Computed values

In experiments on SiO2 (P42/mnm), the optical gap is 8.75 eV (single crystal, 290 K, optical absorption threshold). When quartz (SiO2) [P3_221, No. 154] is calculated with PBE+D3, the calculated smallest direct gap is 6.132 eV. We ran HSE06@PBE on K3Au3Sb2 [R-3m] (+1.5% uniaxial strain along [0001]) and found that its calculated smallest direct gap is 1.640 eV.